Calculated properties

formula  space group  system  theory  remark  result  measured
ordered TaMoS3.5Te0.5  P3m1  -0.5% uniaxial strain along [1-100]  rev-vdW-DF2  -  volume 19.5 Å³/atom  -
La4ZnAg2Ga  R-3m  R-3m order with 50% unlike pairs  r²SCAN  -  volume 27.2 Å³/atom  -
Ce2PdPt5Al4  Cmmm  on the lattice of Ca2PdPt5Al4  HSE06  -  calculated band gap Eg 0.00 eV  -
EuLiP  P6_3/mmc  -  PBEsol  -  volume 19.3 Å³/atom  -
Nb2RuAg3  P6_3/mmc  -  PBEsol  -  volumetric mass density 10.08 g/cm3; average nearest-neighbour interatomic distance 2.696 Å; cell parameter a 5.083 Å; cell length c 8.988 Å; mean bond length between the Ag site and its 12 nearest neighbours 2.847 Å  -
GdSn3  P4/mmm  -0.5% uniaxial strain along [110]  CHGNet 0.3.0 (machine-learned potential)  -  E_strain -0.035 meV atom⁻¹; uniaxial stress (tension positive) 0.058 GPa  -
In5PAs4  Imm2  +1.5% biaxial strain in the (100) plane  PBEsol0  doubtful: the k-mesh, or the interpolation on it, may be too coarse  calculated minimum direct band gap 0.831 eV  -
AgSc2AsSe2  I-4m2  -  r2SCANh  -  volume 27.8 Å³/atom  -
SrCa3V2O8  Amm2  -  SevenNet-0 (machine-learned potential)  -  volume 12.8 Å³/atom  -
CuMnO2  P-1  -1% uniaxial strain along [100]  HSE06  -  maximum site-projected spin moment 3.761 Bohr magnetons; E_strain 1.067 meV atom⁻¹; uniaxial stress (tension positive) -2.558 GPa  unstrained CuMnO2 (triclinic low-temperature crednerite (C-1 setting), P-1): ordered moment = 3.03 μB (for Mn, 4 K, neutron powder diffraction)
chalcopyrite-type CuPN2  -  -  GLLB-SC  -  electron effective mass m* 0.43 m_0  -
TaRu3O8  R-3  -  SevenNet-0 (machine-learned potential)  -  polycrystalline shear modulus in the Voigt-Reuss-Hill approximation 82.36 GPa; Young's modulus E in the Hill approximation 222.6 GPa; elastic stiffness coefficient c11 342.1 GPa; elastic stiffness coefficient c12 177.2 GPa; elastic stiffness coefficient c13 210.9 GPa; elastic stiffness coefficient c33 375.1 GPa  -
Na2InScSe4  I-4  -  PET-OMAD-S+D3(BJ) (machine-learned potential)  doubtful: it relaxed to a cell whose proportions differ from the given one's by over 8%  volume 26.4 Å³/atom  -
RuAsSe  P2_1  +2% biaxial strain in the (001) plane  HSE06  -  calculated minimum direct band gap 1.870 eV; E_strain 14.85 meV atom⁻¹; average in-plane stress (tensile positive) 6.752 GPa  -
Ti3VO8  Immm  +1.5% biaxial strain in the (100) plane, other dimensions held  HSE06  -  maximum site-projected spin moment 0.989 Bohr magnetons  -
ScInPbI6  P312  -  r²SCAN  -  electron effective mass m* 2.77 m_0  -
EuPtGe3  I4mm  -  PBEsol  doubtful: the average over energy may be far from the value at the Fermi level itself, and can even change the other way  near-Fermi-level density of states (DOS, window half-width ≈ 0.2 eV) 0.787 states/eV per atom; degree of spin polarisation around EF 59.05 %  -
Ti8Ru3Pd  P4/mmm  -  BLYP  -  calculated band gap Eg 0.00 eV  -
CsCoS2  R3m  -  HSE06  without LO-TO splitting  maximum zone-center phonon frequency (no LO-TO splitting) 366 cm-1  -
ordered Hf0.5Ti0.5S1.5Se0.5  Pm  -  HSE06+D3(BJ)  -  volume 20.0 Å³/atom  -
MoZn6  Fm-3m  -  PBEsol  -  near-Fermi-level density of states (DOS, window half-width ≈ 0.2 eV) 0.731 states/eV per atom; polycrystalline shear modulus in the Voigt-Reuss-Hill approximation 49.86 GPa; Young's modulus E in the Hill approximation 130.1 GPa; elastic stiffness coefficient c11 148.8 GPa; elastic stiffness coefficient c12 92.45 GPa; elastic stiffness coefficient c44 73.05 GPa  -
beta-acetonitrile (C2H3N)  -  at 2 GPa  evGW0@PBEsol  -  calculated minimum direct band gap 10.56 eV  -
B2 RuAl  Pm-3m  +4.5% shear strain between [001] and [110]  AM05  -  near-Fermi-level density of states (DOS, window half-width ≈ 0.2 eV) 0.768 states/eV per atom; Fermi velocity averaged over the Fermi surface 5.675 10⁵ m/s; E_strain 11.97 meV atom⁻¹; σ_shear 6.513 GPa  -
ordered TiSi0.5Ge0.5  Pmmm  +1.5% shear strain between [001] and [100]  r²SCAN  -  average nearest-neighbour interatomic distance 2.622 Å; minimum first-shell distance around Si 2.622 Å; longest center-to-vertex distance in the Si coordination polyhedron 2.914 Å  -
MgHgZn2S3Se  Cm  -  PBEsol  -  formation energy per atom -0.77 eV per atom  -
IrCo4Ni2  R3m  -  PET-OMat-S (machine-learned potential)  without LO-TO splitting  maximum zone-center phonon frequency (no LO-TO splitting) 272 cm-1  -
orthorhombic SiSe2  Ibam  +3% biaxial strain in the (001) plane, other dimensions held  LDA  doubtful: it relaxed to a cell whose proportions differ from the given one's by over 8%  E_strain 2.457 meV atom⁻¹; average in-plane stress (tensile positive) 0.693 GPa  -
ordered In0.5Ga0.5As0.5Sb0.5  P4/mmm  -  PET-MAD-S 1.6 (machine-learned potential)  -  elastic stiffness coefficient c44 10.47 GPa; polycrystalline Poisson's ratio ν (Hill average) 0.323; polycrystalline longitudinal sound velocity 3.683 km/s; shear sound speed (polycrystalline) 1.883 km/s; θD^el 219.0 K  -
MoSeTe  Cm  -1.5% biaxial strain in the (100) plane  r²SCAN  -  hole effective mass (harmonic mean over directions) 0.991 m_0  -
Rn  P6_3/mmc  -  HSE06+D3  -  calculated band gap Eg 6.07 eV  -
CoSn2  I4/mcm  -0.8% biaxial strain in the (100) plane  PBEsol+DMFT  -  calculated band gap Eg 0.00 eV  -
ScIn2Se4  R-3m  -  optB88-vdW  doubtful: it includes the strain energy of another functional's geometry  formation energy per atom -0.93 eV per atom  -